SCAN predicts that Cu₂SeSiTe₂ (No. 36) has a hole mass (harmonic mean over directions) of 0.512 m_e.

HSE12s gives HfSe₆TaZr (No. 146) a theoretical band gap of 0.00 eV.

DFT (PBEsol) gives the (110) surface of CaMgF4 (C2/c) (9.6 Å film) an ionization potential of 7.31 eV.

DFT (r2SCAN) gives the (110) surface of CaScSe2 (P4/mmm) (11.2 Å film) a mean distance to the nearest neighbour of 2.763 Å, a distance between the film's outermost nuclei of 8.802 Å and a shortest distance between two atoms of 2.587 Å.

DFT (r2SCAN) gives BrO₇Pb₄ (No. 44) (two dopants in close proximity) (remark: doubtful) an interaction energy of the pair (negative for attraction) of 0.936 eV.

optB88-vdW predicts that Sc2In2GaN5 (Immm) has a mean electron effective mass of 0.14 electron masses.

SCAN+rVV10 predicts that Nb9SeS8 (R3m) (close pair) has a density of states within about 0.4 eV of the Fermi level of 0.592 states/eV per atom.

hybrid DFT (HSE06) predicts that hexagonal PZr has a density of states within about 0.4 eV of the Fermi level of 0.254 states/eV per atom.

PET-OMat-S (machine-learned potential) predicts that CoCu₃NiRuW₂ (No. 12) has a formation energy of 0.27 eV per atom.

hybrid DFT (HSE06) gives the (110) surface of AuInSn (F-43m) (7.0 Å film) (remark: doubtful: it includes the strain energy of another functional's geometry) a surface energy of 0.60 J/m².

DFT-LDA predicts that a palladium substitutional on lead (6-fold site) in O₄Pb₃ (No. 135) (1 in every 12 substituted) (remark: doubtful: it includes the strain energy of another functional's geometry) has a substitution energy of 1.14 eV.

BEEF-vdW predicts that an yttrium substitutional on barium in BaO₄Sr₃ (No. 65) (1 in every 4 substituted) has a theoretical widest gap near the Fermi level of 3.050 eV and a theoretical gap between filled and empty levels of 0.000 eV.

DFT (PBEsol) predicts that a bismuth substitutional on tellurium (next to 1 Cd and 3 Hg) in Cd₂HgTe₄Zn (No. 160) (1 in every 16 substituted) (remark: doubtful: the moment doesn't fit the electron count, so bands are partly filled on this k-mesh) has a net spin moment of the cell of 0.556 μB and a largest spin moment on one atom of 0.109 μB.

DFT (PBEsol) gives CdS₆Sn₅ (No. 12) a formation energy of -0.46 eV per atom.

hybrid DFT (HSE06) predicts that neutral antisite silicon on the palladium sublattice (site 3 of 3) in NiPd₃Si₄ (No. 6) (supercell size: 32 atoms, reference: pure elements) (remark: doubtful: it includes the strain energy of another functional's geometry) has a formation energy of 2.92 eV.

r2SCAN-L predicts that eulytine (Bi₄O₁₂Si₃) has a theoretical widest gap near the Fermi level of 4.288 eV and a theoretical gap between filled and empty levels of 4.288 eV. When it is measured, the optical gap is 4.35 eV (single crystal, transmission cut-off wavelength).

r2SCAN+D3(BJ) predicts that the (1 0 0) face of N₃Ti₄ (No. 139) (film thickness 4.2 Å) has a density of states within about 0.2 eV of the Fermi level of 0.522 states/eV per atom.

SOGGA gives the (0001) face of Au₇In₆Sb₂ (No. 164) (film thickness 18.7 Å) (remark: doubtful) a density of states within about 0.2 eV of the Fermi level of 0.420 states/eV per atom.

DFT (r2SCAN) predicts that CoCuAl (P3m1) has a density of states within about 0.4 eV of the Fermi level of 0.482 states/eV per atom, a spin polarisation near the Fermi level of -27.89 % and a largest spin moment on one atom of 1.515 μB.

DFT (r2SCAN) gives In substituting for Ca (site 2 of 2) in two-layer pseudowollastonite (CaSiO3) (C2/c) (1 in 6) (remark: doubtful: two programs disagree under PBEsol) a largest spin moment on one atom of 0.230 μB.

vdW-DF3-opt1 gives Cd₄STe₄Zn (No. 44) a hole mass (harmonic mean over directions) of 0.145 m_e.

r2SCAN+D3(BJ) gives Se₆Sn₂V (No. 148) (remark: not the ground state; doubtful) a density of states within about 0.2 eV of the Fermi level of 0.434 states/eV per atom.

DFT (r2SCAN) predicts that the (1 1 0) face of FeMn₄Ta₅ (No. 123) (film thickness 4.3 Å) (remark: doubtful) has a work function of 4.52 eV.

DFT-LDA gives a vanadium substitutional on titanium in O₉RuSr₃Ti₂ (No. 65) (1 in every 4 substituted) (remark: doubtful: it includes the strain energy of another functional's geometry) a substitution energy of 1.75 eV.

DFT (r2SCAN) gives Sr8Te5Se (C2/m) a volume of 40.3 Å³ per atom.

hybrid DFT (HSE06) predicts that GaInTe₃ (No. 14) has a theoretical band gap of 1.38 eV.

DFT (r2SCAN) gives neutral antisite gallium on the phosphorus sublattice (site 1 of 2) in As₃Ga₈P₂Sb₃ (No. 6) (32-atom supercell) a theoretical gap between filled and empty levels of 0.000 eV.

WC predicts that BeP₂ (No. 15) (remark: doubtful: it includes the strain energy of another functional's geometry) has a formation energy of -0.35 eV per atom.

r2SCAN+SOC gives the (11-20) face of BaGaZn (No. 194) (film thickness 10.9 Å) a work function of 2.82 eV.

hybrid DFT (HSE06) gives Al₂In₃P₃Sb₂ (No. 160) a theoretical band gap of 0.31 eV.

DFT (PBEsol) predicts that the (1 0 1) face of Fe₂Ni₂PdPt (No. 123) (film thickness 10.2 Å) has a work function of 4.68 eV.

DD-RSH-CAM predicts that La substituting for Hf in HfS3 (P21/m) (1 in 8) has a theoretical widest gap near the Fermi level of 1.551 eV, a theoretical gap between filled and empty levels of 0.565 eV, a net spin moment of the cell of 1 μB and a largest spin moment on one atom of 0.095 μB. In the lab, undoped HfS3 (monoclinic P2_1/m, P21/m) shows a band gap of 2.45 eV (single crystal, UV-VIS absorption).